Simulation summary

Within hybrid DFT (HSE06), MgCd<sub>2</sub>Hg<sub>2</sub>Te<sub>5</sub> (Imm2) ((001) plane strained biaxially by +4.5%, remaining dimensions unchanged) is found to have a calculated band-gap energy of 0.72 eV.
Ca<sub>2</sub>CoAlO<sub>6</sub> (C2/m) (using the Ca<sub>2</sub>IrAlO<sub>6</sub> cell parameters) was studied in OFR2, where its DOS within ~0.2 eV of E<sub>F</sub> equals 0.514 states/eV per atom, its electron spin polarization in an energy window around E<sub>F</sub> equals -99.15 % and its largest atomic spin magnetic moment equals 1.011 Bohr magnetons.
Within DFT-PBEsol, VPt<sub>5</sub>Ag<sub>2</sub> (I4/mmm) is found to have a minimum optical phonon frequency ω<sub>min</sub> at the Γ point (imaginary modes negative) of 84.52 cm-1.
MgTaRuCu (P4/nmm) was studied in PET-OMAD-S (machine-learned potential), where its V/N equals 15.3 Å3/atom.
Within HSE03, ordered Cd<sub>0.25</sub>Mg<sub>0.75</sub>Te (Pmm2) is found to have a calculated direct band gap of 2.530 eV and a median of the energy distribution of optical transitions of 5.365 eV. Measurements on Cd0.25Mg0.75Te (alloy, F-43m) find a band gap of 2.8 eV (film).
Within DFT (r2SCAN), Hf<sub>5</sub>TaVC<sub>3</sub> (P3m1) (at p = 4.5 GPa) is found to have a total magnetic moment per atom of 0.18 Bohr magnetons per atom.
Within AM05, Cd2ZnSe2Te (I-4m2) is found to have a bulk elastic modulus of 50 GPa.
TaCo (Cmcm) was studied in hybrid DFT (HSE06), where its calculated band-gap energy equals 0.00 eV.